First-principles data

Compound  Space group  System  Functional  Remark  Result  measured
tetragonal BiOI  -  -  revPBE+D3  the highest of several in any direction  LO phonon frequency at Γ 479 cm^-1  -
fluorite EuF₂  -  -  r²SCAN0  -  bulk modulus 78 GPa  bulk modulus 64.4 GPa (fluorite, 300 K, adiabatic, ultrasonic pulse)
CsYCdSe3  Cmcm  on the r2SCAN+rVV10 structure  HSE06  -  computed smallest direct gap 3.14 eV  optical gap 2.54 eV (for light along the 11.1 Å axis, at an unstated temperature, by optical absorption, on a single crystal)
ordered GaSn₀.₅Ge₀.₅S₃  Fdd2  -  MS2  -  lattice constant a 7.235 Å; b 45.155 Å; lattice constant c 11.901 Å  a = 7.229, b = 45.366, c = 11.607 Å (298 K, diffraction, on the paper's own axes)